First-principles data

lanthanum aluminium oxide (LaAlO₃) [Imma]; MACE-MPA-0 (machine-learned potential); atomic volume: 11.2 Å³/atom [experimental value: LaAlO3 (Pm-3m): volume = 11.08 Å³/atom (diffraction)]
TaWSSe₃ [P3m1], biaxially strained by -2.4% in the (112̄0) plane; rev-vdW-DF2; atomic volume: 20.1 Å³/atom
NbW₂C₃ [P6̄2m], under an applied pressure of 10 GPa; PET-OMat-S (machine-learned potential); atomic volume: 10.6 Å³/atom
Ge2STe [Cm], at 2 GPa; DFT (r2SCAN); atomic volume: 23.3 Å³/atom